DFT results

| crystal | space group | expt. | functional | V/N [Å3/atom] |
|---|---|---|---|---|
| BaCa2MgPd | P4/mmm | - | r²SCAN | 34.5 |
| V4SbSe8 | I-4m2, no. 119 | - | r²SCAN | 23.0 |
| FeYO3 | P6_3/mmc, no. 194 | FeYO3 (Pnma): volume 11.19 Å³/atom (diffraction) | r²SCAN+U | 12.6 |
| Pu3AlTl2O12 | C2/m, no. 12 | - | r²SCAN+U | 15.3 |
| cubic PbRbF3 | - | - | r²SCAN | 22.1 |
| AuBa6As2N | P2_1/c, no. 14 | - | r²SCAN+rVV10 | 34.9 |
| C9H14N4O3 | Pc, no. 7 | - | r²SCAN+rVV10 | 8.5 |
| LiFeSe2O6 | I-42d, no. 122 | - | r²SCAN+U | 14.3 |
| perovskite UKO3 | - | - | r²SCAN+U | 16.0 |
| InMnRb2Br6 | Fm-3m, no. 225 | - | r²SCAN+U+rVV10 | 32.8 |
| Ni3Fe3P2 | C2, no. 5 | - | r²SCAN | 11.1 |
| Ir6FeTi | P4/mmm, no. 123 | - | r²SCAN | 14.1 |
| Sn4Pd3TiLa2 | P-4m2, no. 115 | - | r²SCAN | 23.1 |
| LaFeCoAs2 | I-4m2 | - | r²SCAN | 18.3 |
| HfThN2Se | P2_1/m, no. 11 | - | r²SCAN | 20.4 |
| Ti6Al2O | Fm-3m | - | r²SCAN | 15.0 |